Simulation summary

crystal  symmetry  theory  result  measured
AgTlSiSe4  I-4  r2SCAN+SOC  hole mass (harmonic mean over directions) 0.358 m_e  -
rhombohedral CaCdPH  R-3m  PBEsol  elastic Debye temperature 380.2 K  -
cubic NaGaH4 (sodium tetrahydrogallate)  F-43m  vdW-DF-cx  volume 13.6 Å³/atom  NaGaH4 (Cmcm): volume 13.32 Å³/atom (diffraction)
HP-bismuth trioxide  P31c  r2SCANh+SOC  volume 16.1 Å³/atom  Bi2O3 (P-421c): volume 16.88 Å³/atom (diffraction)